Computed values

| compound | symmetry | system | method | result | measured |
|---|---|---|---|---|---|
| orthorhombic ScZrIn | Cmcm, orthorhombic | - | LDA (VWN) | electronic DOS in a window of about ±0.4 eV centered on the Fermi energy 1.238 states/eV per atom | - |
| Ti5HfCN5 | P3m1 | - | PBEsol | electronic DOS in a window of about ±0.4 eV centered on the Fermi energy 0.357 states/eV per atom; Voigt–Reuss–Hill shear modulus 194.3 GPa; Young's modulus (Voigt–Reuss–Hill average) 475.5 GPa; elastic modulus C$_{11}$ 528.7 GPa; elastic modulus C$_{12}$ 147.7 GPa; elastic modulus C$_{13}$ 179.7 GPa | - |
| Pb8Si7C | R3m | on the lattice of Sn8Si7C | r2SCAN | electronic DOS in a window of about ±0.4 eV centered on the Fermi energy 0.161 states/eV per atom | - |
| tetragonal Mg$_{2}$YSi$_{2}$ | P4/mmm, tetragonal | - | HSE06 | electronic DOS in a window of about ±0.4 eV centered on the Fermi energy 0.258 states/eV per atom | - |
| orthorhombic Sc$_{3}$SeS$_{2}$ | Cmcm, orthorhombic | - | r2SCAN+rVV10 | electronic DOS in a window of about ±0.4 eV centered on the Fermi energy 0.603 states/eV per atom | - |
| B2 NiAl | Pm-3m | - | HSE06 | electronic DOS in a window of about ±0.4 eV centered on the Fermi energy 0.300 states/eV per atom | - |
| monoclinic NiPtPd$_{8}$Bi$_{2}$ | C2/m, monoclinic | at 4.5 gigapascals | vdW-DF3-opt2 | electronic DOS in a window of about ±0.4 eV centered on the Fermi energy 0.861 states/eV per atom | - |
| Zr6Ti4MgAg | I4/mmm | - | PBEsol | electronic DOS in a window of about ±0.4 eV centered on the Fermi energy 1.125 states/eV per atom | - |
| cubic CoPd$_{3}$ | Pm$\bar{3}$m, cubic | - | optB86b-vdW | electronic DOS in a window of about ±0.4 eV centered on the Fermi energy 1.475 states/eV per atom; electron spin polarization in an energy window around E$_{F}$ -60.21 %; max. atomic spin moment m$_{s}$ 2.038 Bohr magnetons | CoPd3 (alloy, Fm-3m): ordered moment 2 μB (for Co, neutron diffuse scattering) |
| trigonal BaCa$_{3}$Al$_{8}$ | P3m1, trigonal | - | HISS+SOC | electronic DOS in a window of about ±0.4 eV centered on the Fermi energy 0.370 states/eV per atom | - |
| Ga4Sb3As | Cm | - | optPBE-vdW | electronic DOS in a window of about ±0.4 eV centered on the Fermi energy 0.062 states/eV per atom; alloy formation enthalpy from the P63mc parent compounds GaAs and GaSb 21.53 meV per atom | - |
| cubic In$_{2}$Ge$_{2}$Te$_{7}$ | Fd$\bar{3}$m, cubic | - | r2SCAN | electronic DOS in a window of about ±0.4 eV centered on the Fermi energy 0.788 states/eV per atom | - |
| AlB2-type MgB$_{2}$ | - | - | PBEsol | electronic DOS in a window of about ±0.4 eV centered on the Fermi energy 0.227 states/eV per atom; direction-averaged Drude plasma frequency 7.126 eV; in-plane Drude plasma frequency 7.272 eV; intraband plasma frequency ω$_{p}$ (E ∥ c) 6.824 eV; (ρλ)_avg over directions 8.939 10⁻¹⁶ Ω m²; ab-plane ρ × λ 8.293 10⁻¹⁶ Ω m² | plasma energy 6.3 eV (roughly, along c, from the spectral weight below 1.7 eV, at room temperature, by ellipsometry and reflectivity, on a single crystal), plasma energy 6.3 eV (in the basal plane, 295 K, ellipsometry and reflectivity) |
| Au4Mg3In5 | P-43m | - | r2SCAN+rVV10 | electronic DOS in a window of about ±0.4 eV centered on the Fermi energy 0.352 states/eV per atom | - |
| orthorhombic In$_{4}$NP$_{2}$As | Pmm2, orthorhombic | - | LDA | electronic DOS in a window of about ±0.4 eV centered on the Fermi energy 0.047 states/eV per atom | - |
| SrMgPdGe2 | F222 | - | HSE06 | electronic DOS in a window of about ±0.4 eV centered on the Fermi energy 0.310 states/eV per atom | - |